Simulation summary

WMoAl10 (space group P312, No. 149), +1% biaxial strain in the (10-10) plane
functional: DFT (r2SCAN)
calculated band gap: 0.00 eV

NbWSi4 (space group Amm2)
functional: PBE+rVV10L
calculated band gap: 0.00 eV

Ca2Si2AsP2Cl3 (space group Cm, No. 8), on the lattice of Ca2Si2AsP2Br3
functional: r²SCANh
remark: doubtful: the step to a band edge, which was taken from another method's bands, may not hold here
calculated band gap: 0.77 eV

SrZrO3 (space group Amm2)
functional: GW (G₀W₀@PBE)
calculated band gap: 5.01 eV

GeSiO4 (space group Cmmm, No. 65), on the lattice of SnSiO4
functional: GW (G₀W₀@PBE)
calculated band gap: 2.91 eV

lanthanum lutetium oxide (LaLuO3) (space group P3m1, No. 156), +2% uniaxial strain along [0001], other dimensions held
functional: PBE0@PBE
remark: doubtful: the k-points may have missed a band edge, or a crossing of bands
calculated band gap: 6.79 eV
measured: LaLuO3 (Pnma): optical gap 5.6 eV (at an unstated temperature, on a single crystal)

Ba2SnGeF8 (space group P4mm)
functional: vdW-DF-C09
calculated band gap: 3.55 eV

rubidium hexafluoroarsenate (RbAsF6) (space group R-3, No. 148)
functional: PBE0@PBE
calculated band gap: 9.00 eV

sodium cobalt oxide (NaCoO2) (space group C2/m, No. 12), on the lattice of NaFeO2
functional: vdW-DF2
calculated band gap: 0.70 eV

wurtzite aluminum nitride
functional: GW (G₀W₀@PBE)
calculated band gap: 5.50 eV
measured: band gap 6.3 eV (hexagonal)

Ca2ZrSnO6 (space group P4/mmm, No. 123)
functional: SCAN
calculated band gap: 3.21 eV

HgCdSeTe (space group R3m, No. 160)
functional: rSCAN
calculated band gap: 0.00 eV